Simulation summary

Task: estimate the BLYP result for rock-salt SnTe.
Answer: mean atomic volume 35.9 Å^3/atom
Experiment gives SnTe (Fm-3m) a volume of 31.45 Å³/atom (diffraction).

Task: estimate the PET-OMat-S (machine-learned potential) result for tetragonal CuDyP2 (#119).
Answer: mean atomic volume 17.7 Å^3/atom

Q: What does r2SCAN meta-GGA give for monoclinic Ag2Al2SSeTe2 (#5)?
A: The mean atomic volume is 26.5 Å^3/atom.

Task: estimate the DFT-LDA result for tetragonal Al2As3Ga (#119) (ε_biax = +1.2% in the (110) plane).
Answer: mean atomic volume 22.6 Å^3/atom

Q: What does r2SCAN meta-GGA give for tetragonal Cu2HgLaSi (#107)?
A: The mean atomic volume is 19.2 Å^3/atom.

Task: estimate the vdW-DF-cx result for HgZn3S2Te2 (R3m).
Answer: mean atomic volume 24.9 Å^3/atom

Task: estimate the TPSS result for cubic GaMgSc2 (#225).
Answer: mean atomic volume 20.0 Å^3/atom

Q: What does DFT (PBEsol) give for rhombohedral Ba2FN (#166)?
A: The mean atomic volume is 22.5 Å^3/atom.